DFT results

Compound & Space group & Case & Theory & Remark & Volume per atom [Å³/atom] & experimental value \\
\hline
Mg2Si2P3As & C2 & - & DFT-LDA & - & 20.9 & - \\
Cs$_{2}$LiInCl$_{6}$ & P$\bar{3}$m1 & -0.75% uniaxial strain along [1-100] & PET-OMat-S (machine-learned potential) & - & 30.8 & unstrained Cs2LiInCl6 (R-3m): volume = 28.02 Å³/atom (diffraction) \\
MgPb2SnSe2S2 & P2/m & - & r2SCAN meta-GGA & - & 25.4 & - \\
B2In2PAs3 & Cm & - & DFT (PBEsol) & - & 19.6 & - \\
Ti$_{2}$AlN & P6$_{3}$/mmc & - & PET-OMat-S (machine-learned potential) & - & 13.3 & - \\
Sc$_{2}$Ni$_{2}$Si & Immm & - & MS1 & - & 15.4 & - \\
CsRbOsO$_{2}$F$_{4}$ & Cm & +1.5% biaxial strain in the (001) plane & DFT (PBEsol) & - & 17.9 & - \\
Al$_{3}$Ga$_{2}$N$_{4}$As & R3m & - & SevenNet-l3i5 (machine-learned potential) & doubtful: it relaxed to a cell whose proportions differ from the given one's by over 8% & 12.5 & - \\
LaNi$_{3}$Ag$_{2}$ & Cmmm & - & HSE06 hybrid DFT & - & 16.9 & - \\
ordered PtSi$_{0.75}$Ge$_{0.25}$ & Pm & - & HSE06 hybrid DFT & - & 15.3 & - \\
Mn$_{2}$IrGe & P4/mmm & - & HSE06 hybrid DFT & - & 14.5 & - \\
ZrZn$_{2}$Ga & P4/mmm & - & optB86b-vdW & - & 16.4 & - \\